Computed values

PW91 run on Sn2Au3Co3 (P-6m2), (0001) in-plane biaxial strain of +1.5% finished: electronic density of states near the Fermi level (within about 0.2 eV) = 1.025 states/eV per atom, DOS spin polarization near E_F = -56.25 %, largest single-site spin moment (m_max) = 1.144 μB
LAK run on Sn3GeO8 (P2) (remark: doubtful) finished: m_h* (harmonic average over directions) = 2.484 m_e
PET-MAD-S 1.6 (machine-learned potential) run on Pb2SSe (R-3m), (0001) in-plane biaxial strain of +1.5% (remark: without LO-TO splitting) finished: top zone-centre optical mode = 186 cm-1
PW91 run on Bi2La (Cmce) (remark: doubtful: it includes the strain energy of another functional's geometry) finished: E_form = -0.73 eV/atom
rev-vdW-DF2 run on GaBNAs (P3m1), at 1.5 GPa finished: mean atomic volume = 13.7 Å3/atom
PBEsol run on SiGe2N4 (I-42d), -1.5% (001) biaxial strain, out-of-plane dimension fixed finished: ΔE vs. the undeformed cell = 7.555 meV per atom, average in-plane normal stress (+ tensile, − compressive) = -7.398 GPa
PET-OMat-S (machine-learned potential) run on L12 Ir3Nb finished: mean atomic volume = 15.2 Å3/atom [experimental value: volume 14.75 Å³/atom (diffraction)]
AM05 run on WAlN2 (P3m1) finished: E_form = -0.76 eV/atom
EAM (force field) run on FeNi (P4mm) finished: mean atomic volume = 11.3 Å3/atom [experimental value: FeNi (P4/mmm): volume 11.49 Å³/atom (diffraction)]
PBE run on BAlSb2 (P-4m2) finished: crystallographic density D_x = 4.892 g/cm3, ⟨d_NN⟩ = 2.437 Å, lattice constant a = 4.021 Å, cell length c = 5.907 Å, average distance from the B site to its 4 nearest neighbors = 2.373 Å
PBEsol run on SnPbO3 (Pca21) finished: CBM effective mass = 0.58 m_e
PBE+U run on CoMn6BiO12 (P1) finished: E_form = -1.85 eV/atom
PBE run on TiZr2Ba3O9 (P-3m1) finished: CBM effective mass = 0.66 m_e
MACE-MPA-0 (machine-learned potential) run on SrRuO3 (C2/m) finished: lowest Γ-point phonon frequency excluding acoustic modes (imaginary reported as negative) = -143.4 cm-1
PBE0@PBE run on BiSbSe3, sheet, +4.8% biaxial strain in its plane finished: computed E_g = 1.12 eV
PBEsol run on Zn3MgO4 (P-43m) finished: mean atomic volume = 11.8 Å3/atom
PBE run on ZrLa2PbO6 (I-42m) (remark: doubtful: it includes the strain energy of another functional's geometry) finished: E_form = -2.44 eV/atom
PBE run on Al3Nb2Hf3 (P63/mcm) finished: electronic density of states near the Fermi level (within about 0.4 eV) = 0.711 states/eV per atom
PBE+D3(BJ) run on NbSn2VS8 (P2/m) finished: total magnetic moment per atom = 0.15 μB per atom
PBEsol run on Ru2NiAl3 (Cmmm), -0.75% biaxial strain in the (001) plane (remark: doubtful: the average over energy may be far from the value at the Fermi level itself, and can even change the other way) finished: electronic density of states near the Fermi level (within about 0.2 eV) = 0.245 states/eV per atom
PBE run on SnNi2Au (Amm2) finished: E_form = -0.04 eV/atom
PBE+D3(BJ) run on GaInSSe (P-6m2), (0001) in-plane biaxial strain of -2% finished: lattice constant a = 3.729 Å, cell length c = 16.21 Å, crystallographic density D_x = 5.028 g/cm3, ⟨d_NN⟩ = 2.491 Å, shortest In–neighbor distance in the first coordination shell = 2.599 Å, maximum first-shell In–neighbour separation r_max = 2.773 Å
PBEsol run on HgZnSiSe2S2 (P-4), -1.5% biaxial strain in the (110) plane finished: CBM effective mass = 0.17 m_e
PBE run on SrRbClI2 (P4/mmm), at a pressure of 4 GPa finished: lattice constant a = 6.119 Å, cell length c = 5.344 Å, crystallographic density D_x = 3.837 g/cm3, ⟨d_NN⟩ = 3.105 Å, average distance from the Sr site to its 2 nearest neighbors = 2.672 Å
PET-MAD-S 1.6+D3(BJ) (machine-learned potential) run on SnMgGe2N4 (Cm), +1.2% biaxial strain in the (001) plane finished: mean atomic volume = 13.4 Å3/atom
SevenNet-0 (machine-learned potential) run on Ga2ZnO4 spinel finished: bulk modulus B = 165 GPa [experimental value: bulk modulus 233 GPa (spinel)]
r2SCAN run on defect chalcopyrite Al2ZnSe4, -1% uniaxial strain parallel to [001] finished: m_h* (harmonic average over directions) = 0.468 m_e, ΔE vs. the undeformed cell = 0.329 meV per atom, uniaxial stress (+ tensile, − compressive) = -0.433 GPa
rev-vdW-DF2 run on TiPbO2Se (Pmm2), in the unit cell of PbTiO2S finished: computed E_g = 0.00 eV
HSE06@PBE run on SnZn2SiO6 (R3), +3% (11-20) biaxial strain, out-of-plane dimension fixed finished: computed minimum direct band gap = 3.348 eV
PBEsol run on Ga (I-43d), -1.6% uniaxial strain parallel to [111] finished: electronic density of states near the Fermi level (within about 0.2 eV) = 0.393 states/eV per atom, ΔE vs. the undeformed cell = 0.070 meV per atom, uniaxial stress (+ tensile, − compressive) = -0.184 GPa
SCAN run on ScBiH6 (Fm-3m) finished: m_h* (harmonic average over directions) = 0.483 m_e
PBEsol run on KCuO (I4/mmm) finished: mean atomic volume = 19.4 Å3/atom [experimental value: volume 19.82 Å³/atom (diffraction)]